When trigonal MnNiSb2 (manganese nickel antimonide) in P-3m1, No. 164 is calculated with SevenNet-l3i5 (machine-learned potential) (remark: not the ground state), the volume is 18.7 Å^3/atom.
When HfZrC2 in P4/mmm is calculated with PBEsol, the volume is 12.5 Å^3/atom.
We ran r2SCAN on monoclinic PbSi3 (lead silicide) in P2/m, No. 10 and found that its volume is 24.1 Å^3/atom.
We ran PET-OMAD-S (machine-learned potential) on monoclinic LiPSe2 in Cc, No. 9 ((100) biaxial strain, ε = +2.4%) and found that its volume is 20.9 Å^3/atom.
We ran Buckingham (force field) on TiO2(B) ((001) biaxial strain, ε = +1.6%) and found that its volume is 12.2 Å^3/atom. Experiment gives unstrained TiO2 (P42/mnm) a volume of 10.41 Å³/atom (diffraction).
We ran r2SCAN+rVV10 on cubic V in Im-3m, No. 229 (at 20 GPa) and found that its volume is 12.1 Å^3/atom. Measurements on V (Im-3m) at ambient pressure find a volume of 13.88 Å³/atom (diffraction).
We ran PET-OMAD-S (machine-learned potential) on tetragonal YGaAl2N4 (yttrium gallium aluminum nitride) in P-42m, No. 111 and found that its volume is 12.4 Å^3/atom.
We ran GFN1-xTB (tight binding) on Pb3SnSe4 in P4/mmm (+2.4% uniaxial strain along [110]) and found that its volume is 25.6 Å^3/atom.